[PBE0@PBE] InSe (R3m), sheet, 3 layers: theoretical band gap = 1.95 eV; vs lab value: InSe (gamma, layered, R3m): optical gap 1.69 eV (few layers, 3 layers, 300 K, photoluminescence)